Hf2AlRu3 in P-3m1
functional: PET-OMAD-S (machine-learned potential)
formation energy from the elements: -0.77 eV atom⁻¹

YBiSSe2 in R3m, #160
functional: PET-OMat-S+D3(BJ) (machine-learned potential)
formation energy from the elements: -1.22 eV atom⁻¹

Y2ScInN4 in P4mm, #99
functional: DFT (PBEsol)
formation energy from the elements: -1.38 eV atom⁻¹

YZrCo6B4 in P6/mmm, #191
functional: DFT (PBE)
formation energy from the elements: -0.53 eV atom⁻¹

Pt2Pd4Si3 in Amm2, #38
functional: DFT (PBEsol)
formation energy from the elements: -0.76 eV atom⁻¹

ReSTe in P63mc
functional: DFT (PBE)
remark: doubtful: it includes the strain energy of another functional's geometry
formation energy from the elements: 0.03 eV atom⁻¹

ScInAl2N4 in Pm, #6
functional: r2SCAN meta-GGA
remark: doubtful: it includes the strain energy of another functional's geometry
formation energy from the elements: -1.23 eV atom⁻¹

CsCl-type TiRu
functional: DFT (PBEsol)
formation energy from the elements: -0.74 eV atom⁻¹
expt.: formation enthalpy = -154 kJ/mol (by calorimetry)

SnSi2GeO8 in C2, #5
functional: DFT-LDA
remark: doubtful: it includes the strain energy of another functional's geometry
formation energy from the elements: -2.35 eV atom⁻¹

indium nitride (InN)
functional: PET-OMat-S (machine-learned potential)
formation energy from the elements: 0.03 eV atom⁻¹
expt.: formation enthalpy = -17 kJ/mol

orthorhombic platinum silicide
functional: DFT (PBE)
formation energy from the elements: -0.64 eV atom⁻¹
expt.: formation enthalpy = -120 kJ/mol (298.15 K)

Mg2HfTiO6 in R3m, #160
functional: DFT (PBEsol)
remark: doubtful: it includes the strain energy of another functional's geometry
formation energy from the elements: -2.76 eV atom⁻¹

thortveitite-type Mg2As2O7 in C2/m
functional: r2SCAN meta-GGA
remark: doubtful: it includes the strain energy of another functional's geometry
formation energy from the elements: -2.07 eV atom⁻¹

Ti3TaNbRu5 in Pm, #6
functional: r2SCAN meta-GGA
formation energy from the elements: -0.64 eV atom⁻¹

Sc2Ge2Se2S3 in P3m1, #156
functional: PET-OMat-S (machine-learned potential)
remark: doubtful: it includes the strain energy of another functional's geometry
formation energy from the elements: -1.04 eV atom⁻¹

MoGeSi in I4mm, #107
functional: DFT (PBE)
remark: doubtful: it includes the strain energy of another functional's geometry
formation energy from the elements: -0.21 eV atom⁻¹

ferroelectric lithium tantalate
functional: WC
remark: doubtful: it includes the strain energy of another functional's geometry
formation energy from the elements: -2.74 eV atom⁻¹
expt.: formation enthalpy = -1419.2 kJ/mol (hexagonal, 298 K)

SbNbS4 in P2/m, #10, sheet, 1-layer slab
functional: PBE+D3(BJ)
formation energy from the elements: -0.61 eV atom⁻¹

α-cristobalite-like carbon dioxide in P41212, #92
functional: DFT (PBE)
formation energy from the elements: -0.83 eV atom⁻¹

Ca3Hg3As2P in P-6, #174
functional: PBE+D3(BJ)
remark: doubtful: it includes the strain energy of another functional's geometry
formation energy from the elements: -0.63 eV atom⁻¹

MgCd2HgSe4 in Pmm2, #25
functional: DFT (PBE)
formation energy from the elements: -0.67 eV atom⁻¹

WHfMo2S5Se3 in Pm, #6
functional: optB88-vdW
formation energy from the elements: -1.01 eV atom⁻¹

AuGaO3 in Cc, #9
functional: PBE+D3(BJ)
remark: doubtful: it includes the strain energy of another functional's geometry
formation energy from the elements: -0.81 eV atom⁻¹

Al4P2NAs in Pm
functional: DFT (PBE)
formation energy from the elements: -0.53 eV atom⁻¹

zinc metagermanate (ZnGeO3) in C2/m, #12
functional: SCAN
remark: doubtful: it includes the strain energy of another functional's geometry
formation energy from the elements: -1.73 eV atom⁻¹

ordered In0.5Ga0.5Sb in C222, #21
functional: DFT (PBEsol)
formation energy from the elements: 0.02 eV atom⁻¹

CrNbSe4 in P2/m, #10
functional: rev-vdW-DF2
formation energy from the elements: -0.64 eV atom⁻¹

YGaO3 in I4/mcm
functional: DFT (PBEsol)
formation energy from the elements: -2.74 eV atom⁻¹

WMoC in Pnc2, #30
functional: r²SCAN+rVV10
remark: doubtful: it includes the strain energy of another functional's geometry
formation energy from the elements: -0.11 eV atom⁻¹

TaWSe4 in C2/m, #12, sheet, 1-layer slab
functional: PBE+D3(BJ)
formation energy from the elements: -0.54 eV atom⁻¹

Fe2NiAl3 in P-3m1, #164
functional: r2SCAN meta-GGA
remark: doubtful: it includes the strain energy of another functional's geometry
formation energy from the elements: -0.36 eV atom⁻¹

Hf2SiGeO8 in Cmmm
functional: MACE-MPA-0 (machine-learned potential)
formation energy from the elements: -2.89 eV atom⁻¹